Simulation summary

## B1 ZrN, +1.2% uniaxial strain along [001]
r2SCAN results
V/N: 12.1 Å^3/atom
observed: unstrained ZrN (Fm-3m): volume 11.99 Å³/atom (diffraction)

## ordered Sn₀.₁₂₅Si₀.₈₇₅ (R3m), -2% biaxial strain in the (0001) plane
PBEsol results
V/N: 20.9 Å^3/atom

## NiCN₂ (P6̄m2)
r2SCAN results
maximum zone-centre phonon frequency ω_max of the modelled cell: 2205 cm-1
largest local spin magnetic moment μ_spin: 1.547 μ_B

## ZnGa2SiAs2P2 (Fmm2)
r2SCAN+D4 results
V/N: 20.6 Å^3/atom